Simulation summary

| Formula | Space group | System | Theory | Remark | Result | experiment |
|---|---|---|---|---|---|---|
| SnNbS$_{4}$ | Cmmm, No. 65 | - | SCAN | doubtful: it includes the strain energy of another functional's geometry | formation energy -0.65 eV/atom | - |
| WRe | Cmmm | +1% biaxial strain in the (100) plane | EAM (force field) | without LO-TO splitting | highest zone-center phonon frequency 200 cm-1 | - |
| Ti$_{8}$C$_{5}$ | R-3m, No. 166 | -1.5% uniaxial strain along [0001] | RPBE | - | density of states within about 0.4 eV of the Fermi level 0.498 states/eV per atom | - |
| PbCd$_{2}$GeO$_{6}$ | R3, No. 146 | - | LAK | - | calculated smallest direct gap 0.674 eV | - |
| ordered Ge$_{0.9}$Si$_{0.1}$ | R3m, No. 160 | - | Tersoff (force field) | - | elastic constant C44 53.13 GPa; Poisson's ratio (Hill average) 0.202; Vickers hardness (empirical estimate) 8.729 GPa; longitudinal speed of sound in a polycrystal 5.529 km/s; transverse speed of sound in a polycrystal 3.378 km/s; elastic Debye temperature 394.3 K | - |
| CuNi3 | Pm-3m | at 6 GPa | LDA (VWN) | - | mean Fermi velocity 2.461 10⁵ m/s; largest spin moment on one atom 0.419 μB | - |
| pyrite-type PdSb$_{2}$ | - | -3% uniaxial strain along [110] | PBEsol | - | volume 22.3 Å³/atom | unstrained PdSb2 (Pa-3): volume = 22.45 Å³/atom (diffraction) |
| AuBr | - | 2D sheet | HSE06 | - | calculated smallest direct gap 3.188 eV | - |
| ZnPt$_{3}$O$_{6}$ | Cmmm, No. 65 | +1.5% uniaxial strain along [100] | r2SCAN | - | lattice constant a 7.233 Å; lattice constant b 9.908 Å; lattice constant c 3.173 Å; density 10.90 g/cm³; mean distance to the nearest neighbour 2.022 Å; shortest distance from O to its first shell of neighbours 1.975 Å | - |
| CuAu-ordered In$_{0.5}$Ga$_{0.5}$Sb | - | - | PBE | - | bulk modulus 40 GPa | - |
| ScTaPd2Sn2 | R3m | - | PBEsol | doubtful: it includes the strain energy of another functional's geometry | formation energy -0.60 eV/atom | - |
| 2H-SiC | P63mc | started as wurtzite | PBE+D3(BJ) | - | calculated smallest direct gap 3.977 eV | SiC (cubic, F-43m): smallest direct gap = 6.0 eV (300 K) |
| Sn$_{2}$HfS$_{5}$Se | - | 2D sheet | PBEsol | doubtful | electron affinity 5.62 eV | - |
| SnCo$_{2}$Au | P-6m2, No. 187 | spins ferromagnetic | PBE | doubtful: it includes the strain energy of another functional's geometry | formation energy 0.35 eV/atom | - |
| RuVO$_{3}$ | R3c, No. 161 | - | PBE | - | largest spin moment on one atom 1.118 μB | - |
| MgBaK2P2O8 | P-3m1 | - | PET-OMat-S+D3(BJ) (machine-learned potential) | - | volume 13.3 Å³/atom | - |
| ice VIII (H2O) | I41/amd | +0.5% biaxial strain in the (001) plane | CHGNet 0.3.0+D3(BJ) (machine-learned potential) | - | energy relative to the unstrained cell 0.075 meV/atom; mean in-plane stress, positive in tension 0.321 GPa | - |
| AlGaMgSe$_{4}$ | I-4, No. 82 | - | PBEsol | without LO-TO splitting | highest zone-center phonon frequency 364 cm-1 | - |
| InScN2 | Cm | - | PBEsol | doubtful | hole mass (harmonic mean over directions) 0.624 m_e | - |
| Sc$_{3}$LuLa$_{4}$O$_{12}$ | P-1, No. 2 | - | PBE | - | calculated band gap 3.81 eV | - |
| Sc3AlN4 | Cmmm | - | PBE | - | volume 10.8 Å³/atom | - |
| AgLi$_{5}$Cl$_{6}$ | C2/m, No. 12 | -2% biaxial strain in the (010) plane | LDA | - | longest distance from Cl to its first shell of neighbours 2.641 Å; strain normal to the (010) plane 1.780 % | - |
| Pb$_{2}$AlLiO$_{6}$ | P4/mmm, No. 123 | - | r2SCAN | doubtful | density of states within about 0.2 eV of the Fermi level 0.144 states/eV per atom | - |
| CaMg14Nb | P-6m2 | - | PBEsol | - | lattice constant a 6.419 Å; lattice constant c 10.17 Å; density 2.165 g/cm³; mean distance to the nearest neighbour 3.060 Å | - |